We ran DFT-PBEsol on orthorhombic TiZr2HfN4 (F222) and found that its volume is 11.1 Å³ per atom. We ran DFT-PBEsol on CoAgIr (Imm2) and found that its density is 14.19 g/cm³, its mean distance to the nearest neighbour is 2.551 Å, its lattice constant a is 2.686 Å, its lattice constant b is 3.538 Å, its lattice constant c is 8.846 Å and its mean distance from the Ir site to its 12 nearest neighbours is 2.710 Å. We ran PET-OMAD-S (machine-learned potential) on trigonal In6PAs5 (P3m1) and found that its formation energy is -0.20 eV per atom. When monoclinic Ge3Sc2Se3Te3 (C2/m) (1.5 GPa) is calculated with DFT-r2SCAN, the mean electron effective mass is 0.56 electron masses. We ran revTPSS on NiS (Fm-3m) and found that its volume is 12.9 Å³ per atom. Experimentally, NiS (R3m) has a volume of 13.96 Å³/atom (diffraction). When rhombohedral ordered AlP0.4As0.6 (R3m) ((0001) in-plane biaxial strain of -0.5%) is calculated with GFN1-xTB (tight binding), the energy relative to the unstrained cell is 0.489 meV/atom and the mean in-plane stress, positive in tension is -0.737 GPa. We ran SevenNet-0+D3(BJ) (machine-learned potential) on monoclinic PbCs2GeO4 (C2) and found that its formation energy is -1.57 eV per atom. We ran DFT-PBEsol on monoclinic NbLaO4 ((001) in-plane biaxial strain of +3%) and found that its volume is 14.0 Å³ per atom. In experiments on unstrained NbLaO4 (C2/c), the volume is 13.95 Å³/atom (diffraction). When orthorhombic HgZnSeTe (Pmm2) is calculated with DFT-PBE, the volume is 30.0 Å³ per atom. When rhombohedral NiPdSi4 (R-3m) (2.5 GPa) is calculated with LAK, the calculated band gap is 0.00 eV. We ran DFT-PBE on tetragonal ordered ZnS0.5Se0.5 (P-4m2) (+1.5% biaxial (001) strain at constant perpendicular cell length) and found that its lowest optical phonon at the zone centre (negative if imaginary) is 83.96 cm⁻¹. When tetragonal Al2GaPAs2 (I-4m2) is calculated with GFN1-xTB (tight binding), the shear modulus (Hill average) is 32.52 GPa, the Young's modulus (Hill average) is 83.57 GPa, the elastic constant C11 is 116.0 GPa, the elastic constant C12 is 29.67 GPa, the elastic constant C13 is 50.14 GPa and the elastic constant C33 is 91.24 GPa. We ran DFT-PBE on monoclinic VTi3O8 (Cm) ((001) in-plane biaxial strain of -1%) and found that its net magnetic moment is 0.08 μB per atom. When tetragonal Co2EuSi2 (I4/mmm) ((001) in-plane biaxial strain of -3%) is calculated with MACE-MPA-0 (machine-learned potential), the energy relative to the unstrained cell is 18.27 meV/atom and the mean in-plane stress, positive in tension is -6.071 GPa. When monoclinic TiHfSe3Te (P2_1/m) is calculated with DFT (LDA), the density of states within about 0.4 eV of the Fermi level is 0.355 states/eV per atom. When tetragonal ordered Hf0.75Zr0.25O2 (P-42m) ((001) in-plane biaxial strain of -2.25%) is calculated with DFT-PBEsol, the calculated smallest direct gap is 4.587 eV.